First-principles data

crystal & space group & case & theory & remark & result & lab value \\
\hline
SnWO4 (tin(II) tungstate) & #52 & - & r2SCAN+rVV10 & - & magnetic moment 0.0 Bohr magnetons per atom & - \\
In2Ba3As4 & #15 & (101)-oriented surface & the study of adsorption in HSE06+D4 (starting from r2SCAN+rVV10's structures) & - & S adsorption energy (HSE06+D4) -0.83 eV & - \\
Ti2Cr2C3 & C2/m & - & r²SCAN & - & formation energy -0.5 eV/atom & - \\
BeCN2 & #33 & - & HSE & - & calculated minimum direct band gap 7.18 eV; theoretical density 3.36 g/cc; energy relative to competing phases 94 meV atom⁻¹ & - \\
ScZrCo2Si2 & P21/m & - & r²SCAN & - & average energy of a set of vacancies 2.53 eV & - \\
lanthanum dititanate pyrochlore & - & - & r²SCAN & - & volume 13 Å³ per atom & La2Ti2O7 (P21): volume 12.65 Å³/atom (diffraction) \\
β-brass (ZnCu) & #221 & (110)-oriented surface & the study of adsorption in HSE06+D4 (starting from r2SCAN's structures) & - & H adsorption energy (HSE06+D4) -0.21 eV; CO adsorption energy (HSE06+D4) -0.62 eV; hydrogen adsorption energy minus CO adsorption energy from HSE06 with the D4 dispersion correction 0.41 eV & - \\
Mn4SrS5 & #166 & - & r2SCAN+rVV10 & - & calculated VBM–CBM gap 1.5 eV & - \\
CuRb3F6 & #14 & - & r²SCAN & - & site magnetic moment (max.) 1.22 μB; magnetization 0.00 T; energetic preference for ferromagnetism over the lowest-lying alternative ordering -1 meV per magnetic atom & - \\
GaNdSrO4 & #107 & - & r²SCAN & 4f moments left out & magnetic moment 0.0 Bohr magnetons per atom & - \\
Sn2HfO4 & #135 & - & HSE & - & magnetic moment 0.0 Bohr magnetons per atom & - \\
AgAl2PSeS & Cmc21 & - & HSE & - & volume 22 Å³ per atom & - \\
Zn3Ir2Nb2Mg & #122 & (111)-oriented surface & r²SCAN & may be polar & γ_surf 2.0 J/m2 & - \\
Fe4Ni5S4 & #87 & - & r2SCAN, with faces that a learned potential relaxed and DFT didn't & - & formation energy of a 5 nm nanoparticle from MLIP-relaxed slabs (no DFT relaxation) -0.146 eV/atom & - \\
Co2GdAsN & #63 & - & r²SCAN & the magnetic order is undecided & magnetic moment 0.0 Bohr magnetons per atom & - \\
inverse spinel cadmium thioindate & #74 & - & r²SCAN & - & calculated VBM–CBM gap 0.7 eV & CdIn2S4 (spinel, Fd-3m): band gap 2.3 eV \\
FePt (iron platinum) & #141 & - & r²SCAN & - & volume 14 Å³ per atom & FePt (P4/mmm): volume 13.70 Å³/atom (diffraction) \\
AlZr4C2 & #63 & - & r²SCAN & - & theoretical density 5.89 g/cc; energy relative to competing phases 62 meV atom⁻¹; cohesive energy per atom 6.67 eV/atom; total density of states (TDOS) at E_F 0.45 per eV per atom & - \\
Ag2HgSnSeS3 & Cm & - & r2SCAN+rVV10 & - & volume 25 Å³ per atom & - \\
Be5Ge2Si3N10 & #33 & - & r²SCAN & - & bulk modulus B_0 224 GPa & - \\
Zr3Te & #82 & - & r²SCAN & - & shear elastic modulus 43 GPa; modulus of elasticity in tension 113 GPa & - \\
Zn4NiBa4Cs2Si29 & #82 & - & r²SCAN & - & theoretical density 3.79 g/cc; energy relative to competing phases 37 meV atom⁻¹; cohesive energy per atom 4.07 eV/atom; total density of states (TDOS) at E_F 0.20 per eV per atom & - \\
Sc5C2N2 & #166 & no spin & r2SCAN+rVV10 & - & formation energy -1.3 eV/atom & - \\
PdCo3 & #194 & - & r²SCAN & - & shear elastic modulus 79 GPa; modulus of elasticity in tension 210 GPa & - \\
vacancy-ordered double perovskite Cs2TeCl6 & Fm-3m & - & r²SCAN & - & ion-clamped dielectric constant (r²SCAN) 3.12 & - \\
Zr2CuN3 & #194 & - & r²SCAN & - & theoretical density 6.03 g/cc; energy relative to competing phases 34 meV atom⁻¹; cohesive energy per atom 6.31 eV/atom & - \\
YSi4 & P-3m1 & - & r²SCAN & - & theoretical density 3.24 g/cc; cohesive energy per atom 4.82 eV/atom; total density of states (TDOS) at E_F 0.313 per eV per atom & - \\
V4Si9 & #21 & - & r²SCAN & - & theoretical density 4.51 g/cc; energy relative to competing phases 82 meV atom⁻¹; cohesive energy per atom 5.02 eV/atom; total density of states (TDOS) at E_F 0.53 per eV per atom & - \\
LaNaOTe & #129 & (001)-oriented surface & r2SCAN+rVV10 & - & VBM depth below vacuum (semi-local functional) 3.39 eV; semi-local DFT electron affinity (EA) 0.88 eV & - \\
Ga2Cu2Te3Se & #5 & - & r2SCAN+rVV10 & - & volume 26 Å³ per atom & - \\
W2NiPt3 & Pmmm & - & r²SCAN & - & bulk modulus B_0 305 GPa & - \\
HfTa2C & R-3m & - & r²SCAN & - & bulk modulus B_0 199 GPa & - \\